How well do first-principles methods describe Na3InP2 (P21/c)?

Volume: calculated: DFT (r2SCAN) 21.94 Å³/atom | expt.: 22.15 Å³/atom (diffraction)
Band gap: calculated: DFT (r2SCAN) 1.19 eV | expt.: 1.37 eV (powder, UV-Vis reflectance)